Simulation summary

[r²SCAN] AgGe23O47 (space group Pm, no. 6): volume = 9.6 Å³ per atom
[SCAN] HfNbO4 (space group P-1): volume = 11.2 Å³ per atom
[r²SCAN] Sc5Hg2B8 (space group P-3m1, no. 164): volume = 12.4 Å³ per atom
[r²SCAN] Ni2In2Sn (space group P-3m1, no. 164): volume = 17.6 Å³ per atom
[PBEsol] copper(I) selenide (Cu2Se) (space group P43212, no. 96): volume = 15.8 Å³ per atom [lab value: Cu2Se (F-43m): volume = 16.60 Å³/atom (diffraction)]
[r²SCAN] NaCaAu2As2 (space group P-3m1, no. 164): volume = 22.9 Å³ per atom
[r2SCAN+rVV10] FeB-type lanthanum monosilicide (space group Pnma, no. 62): volume = 25.6 Å³ per atom [lab value: volume = 25.16 Å³/atom (diffraction)]
[r²SCAN] Th10Pt8Sn5 (space group P4/mbm, no. 127): volume = 25.6 Å³ per atom
[r2SCAN+D4] Bi3Se4 (space group R-3m): volume = 29.4 Å³ per atom [lab value: volume = 29.67 Å³/atom (diffraction)]
[r²SCAN] sodium lanthanum sulfide (NaLaS2) (space group C2/m, no. 12): volume = 25.4 Å³ per atom
[r²SCAN] Sc2Zr3Hg4B8 (space group P-3m1, no. 164): volume = 13.8 Å³ per atom
[r2SCAN+D4] Ga6ThTe8 (space group P63/mmc): volume = 32.0 Å³ per atom
[HSE06] Li2MgSiS4 (space group Pnma, no. 62): volume = 19.9 Å³ per atom
[r²SCAN] Pt2FeGa (space group P21, no. 4): volume = 14.7 Å³ per atom
[r²SCAN] La2Pb5Sn3 (space group Cmmm, no. 65): volume = 30.3 Å³ per atom
[r²SCAN] Nb16InPbSi6C8 (space group P-6m2, no. 187): volume = 14.5 Å³ per atom